AlGa$_{2}$N$_{3}$ in I-4m2; PBE0@PBE; computed E$_{g}$ 4.40 eV; vs measured: AlGa2N3 (alloy, P63mc): band gap = 4.09 eV (film, photoluminescence peak)
Cu$_{2}$Se$_{2}$Tl in I4/mmm; PET-OMAD-S (machine-learned potential); polycrystalline shear modulus in the Voigt-Reuss-Hill approximation 17.41 GPa; polycrystalline Young's modulus (Hill) 46.18 GPa; elastic stiffness c11 77.14 GPa; elastic stiffness c12 33.45 GPa; elastic stiffness c13 31.41 GPa; elastic stiffness c33 56.69 GPa
ordered Na$_{1.75}$Li$_{0.25}$S in P-43m; r2SCAN; average electron effective mass 0.32 m_0
zinc-blende cadmium sulfide; PBEsol; Hill-averaged Poisson ratio 0.370; polycrystalline longitudinal elastic wave velocity v$_{l}$ 4.187 km/s; polycrystalline shear wave velocity 1.904 km/s; Debye temperature from elastic wave velocities 219.0 K; vs measured: CdS (P63mc): transverse speed of sound = 1.8 km/s (300 K); CdS (hexagonal, P63mc): Poisson's ratio = 0.38 (293 K, polycrystal average from single-crystal data), Debye temperature = 215 K; CdS (wurtzite, P63mc): longitudinal speed of sound = 4.24 km/s
cadmium germanium nitride (CdGeN$_{2}$) in R3m; PBEsol; density of electronic states g(E) within roughly 0.2 eV on either side of the Fermi level 0.139 states/eV per atom; polycrystalline shear modulus in the Voigt-Reuss-Hill approximation 45.81 GPa; polycrystalline Young's modulus (Hill) 123.0 GPa; elastic stiffness c11 176.1 GPa; elastic stiffness c12 91.48 GPa; elastic stiffness c13 91.78 GPa
AlGa$_{2}$P$_{3}$ in P3m1, with the lattice vectors of Ga$_{2}$AlAs$_{3}$; PBEsol; average distance from each atom to its closest neighbor 2.452 angstrom; mean P-site bond distance (CN = 4) 2.454 angstrom
zinc-blende indium phosphide in F-43m, uniaxial ε_[110] = +2.4%, ε$_{⊥}$ = 0; PBE+D3; average electron effective mass 0.04 m_0; vs measured: unstrained InP (F-43m): electron mass = 0.077 m_e (at Γ)
MoO$_{8}$Sr$_{2}$W in I-4; PET-OMAD-S (machine-learned potential); cell volume per atom 14.4 Å^3/atom
CaSi2 in I41/amd; MACE-MPA-0 (machine-learned potential); cell volume per atom 20.3 Å^3/atom; vs measured: CaSi2 (P-3m1): volume = 22.25 Å³/atom (diffraction)
CsCl-type RuSi in Pm-3m; PBEsol (remark: without LO-TO splitting); top zone-centre optical mode 242 cm⁻¹
ordered Sn$_{0.5}$Ge$_{0.25}$Si$_{0.25}$ in P-4m2; MS2; enthalpy of formation 0.11 eV atom⁻¹
RhO2 in P42/mnm; PBEsol; cell volume per atom 10.2 Å^3/atom